Simulation summary

We ran DFT-LDA on Mn₂Sn₂Y (space group I4/mmm) (remark: not the ground state) and found that its total magnetic moment per atom is 1.29 Bohr magnetons per atom.
When silver bismuth ditelluride (AgBiTe₂) (space group I4̄2d) is calculated with PET-OMat-S (machine-learned potential), the lowest zone-center optical phonon frequency (negative if imaginary) is 21.51 cm-1.
When a free-standing 2D crystal of GaInSSe is calculated with r2SCAN meta-GGA, the electron effective mass m* is 0.31 m₀.
We ran DFT (PBEsol) on CsLi₃S₂ (space group P4̄m2) and found that its hole eff. mass (directional harmonic avg.) is 1.205 m₀.
When C₁₆H₆N₄O₄ (space group P2₁) (at 1.5 gigapascals) is calculated with rVV10 (remark: without LO-TO splitting), the maximum zone-center phonon frequency (no LO-TO splitting) is 3224 cm-1.
We ran MACE-MPA-0 (machine-learned potential) on platinic oxide (PtO₂) (space group Pa3̄) (ε_biax = +2.4% in the (111) plane) and found that its strain energy per atom is 13.60 meV per atom and its mean in-plane stress σ_∥ (positive = tensile) is 8.437 GPa.
When BaCa2Sn4 (space group Immm) is calculated with r2SCAN meta-GGA, the density of states N(E) averaged over approximately E_F ± 0.2 eV is 0.405 states/eV per atom, the arithmetic mean of the Voigt and Reuss shear moduli is 20.10 GPa, the VRH Young's modulus is 51.06 GPa, the VRH Poisson's ratio is 0.270, the isotropic aggregate V_P is 3.572 km s⁻¹ and the transverse elastic wave velocity in the polycrystal is 2.005 km s⁻¹.
We ran DFT (PBEsol) on Cd₅Pb₃S₇Te (space group Cm) and found that its electron effective mass m* is 0.44 m₀.
We ran DFT (PBEsol) on BaEuCu2Se2F2 (space group P4mm) (+2% biaxial strain in the (001) plane, other dimensions held) and found that its total magnetic moment per atom is 0.87 Bohr magnetons per atom.
When Nb4W (space group I4/m) is calculated with TM, the density of states N(E) averaged over approximately E_F ± 0.2 eV is 1.185 states/eV per atom.
We ran r²SCAN0 on HgK₂Se₂ (space group C2/m) and found that its calculated direct gap E_g,dir is 3.567 eV.
We ran AM05 on Ag₂Pd₃ (space group P4/mmm) (ε_biax = +2% in the (001) plane) (remark: doubtful) and found that its density of states N(E) averaged over approximately E_F ± 0.2 eV is 0.895 states/eV per atom.
We ran DFT-LDA on Os₃Pd₄ (space group C2/m) and found that its density of states N(E) averaged over approximately E_F ± 0.2 eV is 1.029 states/eV per atom.
We ran MACE-MPA-0 (machine-learned potential) on Pb2CdBr6 (space group P-31m) (remark: doubtful: it includes the strain energy of another functional's geometry) and found that its E_form is -1.06 eV per atom.
We ran MS-PBEl on Ag₃Zn (space group Pm3̄m) and found that its density of states N(E) averaged over approximately E_F ± 0.2 eV is 0.264 states/eV per atom and its average Fermi velocity is 12.01 10⁵ m/s.
We ran DFT (PBEsol) on AlCo₂Cu₄ (space group R3m) and found that its D_calc is 8.259 g/cm3, its avg. NN distance r_NN is 2.481 Å, its a-axis length is 2.555 Å, its unit cell dimension c is 42.56 Å and its mean Co-site bond distance (CN = 12) is 2.503 Å.
We ran HSE06 hybrid DFT on O₅Sr₂Y₂ (space group P4/mmm) and found that its calculated direct gap E_g,dir is 3.901 eV.
When CuIn₂Ni₂Sn (space group P6̄m2) is calculated with HSE06 hybrid DFT, the E_form is 0.35 eV per atom.
When F₆GeLiRb (space group P312) is calculated with PBEsol+D3, the E_form is -2.97 eV per atom.
When Sr2NiWO6 (space group I4/m) (-2% uniaxial strain along [001]) is calculated with r2SCAN meta-GGA, the a-axis length is 5.592 Å, the unit cell dimension c is 7.801 Å, the D_calc is 6.995 g/cm3, the avg. NN distance r_NN is 2.065 Å, the shortest bond length from O to its first coordination sphere is 1.907 Å and the longest center-to-vertex distance in the O coordination polyhedron is 2.056 Å. Experimentally, Sr2NiWO6 (tetragonal double perovskite, I4/m) has a density of 6.97 g/cm³ (powder, nanostructure, 292 K, X-ray density, nanocrystalline, 49 nm crystallites, XRD Rietveld refinement). Experimentally, unstrained Sr2NiWO6 (I4/m) has a = 5.541, c = 7.926 Å (1.5 K, neutron powder diffraction).
We ran MACE-MPA-0 (machine-learned potential) on Co₄NiRh (space group P3m1) and found that its average volume per atom is 11.7 A^3/atom.
When Ga₅H₉ (space group I4mm) is calculated with HSE06+D3, the calculated bandgap is 3.39 eV.
When BaBi₂Zn₂ (space group P3̄m1) is calculated with BEEF-vdW, the lowest zone-center optical phonon frequency (negative if imaginary) is 22.82 cm-1.
When Al₅GeRu₄ (space group Cmmm) is calculated with rMS-RPBEl, the E_form is -0.65 eV per atom.
We ran DFT (PBEsol) on Al8PAs5Sb2 (space group R3m) (-0.5% biaxial strain in the (11-20) plane) and found that its strain energy per atom is 0.554 meV per atom and its mean in-plane stress σ_∥ (positive = tensile) is -0.698 GPa.
We ran PBEsol+DMFT on TiCoGe (space group P-62m) (at 10 GPa) and found that its maximum dynamically screened moment of a d shell in the paramagnetic state is 0.248 μ_B, its largest instantaneous d-shell magnetic moment is 1.613 μ_B and its mass enhancement m*/m is 1.371.
We ran SevenNet-l3i5 (machine-learned potential) on Fe3NiSi4 (space group R3) (at 7.5 GPa) and found that its average volume per atom is 10.7 A^3/atom.
We ran r²SCAN+rVV10 on Se₂SnTe₂Zr (space group P2/m) and found that its average volume per atom is 29.7 A^3/atom.
When Al₅PdY (space group P4/mmm) (-0.5% axial strain in the [100] direction) is calculated with r²SCAN+D3(BJ)-ATM, the average volume per atom is 17.9 A^3/atom.
When ditellurium iodide (Te₂I) (space group C2/m) is calculated with r²SCAN+D3(BJ) (remark: without LO-TO splitting), the maximum zone-center phonon frequency (no LO-TO splitting) is 178 cm-1.
We ran MACE-MPA-0 (machine-learned potential) on GeSnTe₄ (space group P4̄2c) and found that its average volume per atom is 37.1 A^3/atom.
When AlAs₃In₅N₃ (space group P3m1) is calculated with PET-OMAD-S (machine-learned potential), the c44 is 20.33 GPa, the VRH Poisson's ratio is 0.349, the hardness (Vickers, empirical estimate) is 4.031 GPa, the isotropic aggregate V_P is 4.421 km s⁻¹, the transverse elastic wave velocity in the polycrystal is 2.131 km s⁻¹ and the θ_D^el is 260.9 K.